RbLiAgF₆ [P3̄1c]
functional: DFT-PBEsol
V/N: 16.4 Å³ per atom

C5H9NO3S [P1]
functional: HSE06+D3(BJ)
V/N: 9.3 Å³ per atom
observed: volume 9.70 Å³/atom (298 K, diffraction)

C₂₀H₁₀N₂ [P1̄], under an applied pressure of 4.5 GPa
functional: rVV10
remark: doubtful: the cell isn't fully relaxed
V/N: 8.4 Å³ per atom
observed: C20H10N2 (P-1) at ambient pressure: volume 10.24 Å³/atom (100 K, diffraction)

HfZrTiO₆ [P3m1]
functional: DFT-PBEsol
V/N: 10.2 Å³ per atom

iron monosilicide [P2₁/c]
functional: CHGNet 0.3.0 (machine-learned potential)
V/N: 11.0 Å³ per atom

SrSbS₄ [P1̄], under biaxial strain of -1.5% in the (001) plane
functional: DFT-r2SCAN
V/N: 25.4 Å³ per atom

Sn2Pb3Si3 [Amm2], +1.5% biaxial strain in the (001) plane
functional: PET-MAD-S 1.6 (machine-learned potential)
V/N: 31.8 Å³ per atom

Lu2TaNbO8 [P2]
functional: DFT-PBEsol
V/N: 11.7 Å³ per atom

antiperovskite tetracobalt nitride, +1% axial strain in the [001] direction
functional: DFT-PBEsol
V/N: 9.9 Å³ per atom

MnPtTe [R3m], -0.5% axial strain in the [11̄00] direction
functional: DFT-r2SCAN
V/N: 21.0 Å³ per atom

ZrTi3Co2Pb2 [Pm]
functional: DFT-PBEsol
V/N: 17.9 Å³ per atom

ordered Mg₀.₅Cd₀.₅S [P3̄m1]
functional: DFT-r2SCAN
V/N: 19.2 Å³ per atom

KTlInF₇ [Immm], ordered Imm2 structure with 100% unlike-atom pairs
functional: DFT-PBEsol
V/N: 15.7 Å³ per atom

UIr₃B₂ [P6/mmm], +0.5% axial strain in the [0001] direction
functional: DFT-r2SCAN
V/N: 13.6 Å³ per atom
observed: unstrained UIr3B2 (P6/mmm): volume 13.24 Å³/atom (diffraction)

Na2AuCoO4 [Pm], at 6 GPa
functional: DFT-PBEsol
V/N: 12.2 Å³ per atom

rock-salt yttrium arsenide
functional: PET-MAD-S 1.6 (machine-learned potential)
V/N: 24.6 Å³ per atom
observed: volume 24.21 Å³/atom (diffraction)

Pd₃Ni₃GeSi₅ [P4mm]
functional: r2SCAN+rVV10
V/N: 13.0 Å³ per atom

BaHfS3 [R-3]
functional: MACE-MPA-0 (machine-learned potential)
V/N: 27.3 Å³ per atom

NaTiS2 [P-3m1], at 5 GPa
functional: PET-MAD-S 1.6 (machine-learned potential)
V/N: 16.8 Å³ per atom
observed: NaTiS2 (R-3m) at ambient pressure: volume 17.87 Å³/atom (diffraction)

C15 NbCo₂, -1.5% axial strain in the [001] direction
functional: DFT-r2SCAN
V/N: 12.3 Å³ per atom
observed: unstrained NbCo2 (Fd-3m): volume 12.95 Å³/atom (diffraction)

PdAuIn4 [P4/mmm]
functional: DFT-PBEsol
V/N: 22.3 Å³ per atom

LaInHgSe₃ [Cmcm]
functional: DFT-r2SCAN
V/N: 29.9 Å³ per atom

NaHgN₃O₆ [R3]
functional: BEEF-vdW
V/N: 16.2 Å³ per atom

Nb₂Ru₂GeSi [Pmc2₁]
functional: DFT-r2SCAN
V/N: 15.1 Å³ per atom